DFT results

Zr6Os7Si5 (space group Imm2) by PBE -> volume 16 Å³ per atom
RhSCl (space group P21/m) by r²SCAN+rVV10 -> volume 19 Å³ per atom
Cs3AuO2 (space group #72) by r²SCAN+rVV10 -> volume 28 Å³ per atom [expt.: Cs3AuO2 (P21/c): volume = 28.83 Å³/atom (diffraction)]
CsAuO2 (space group #15) by r²SCAN -> volume 25 Å³ per atom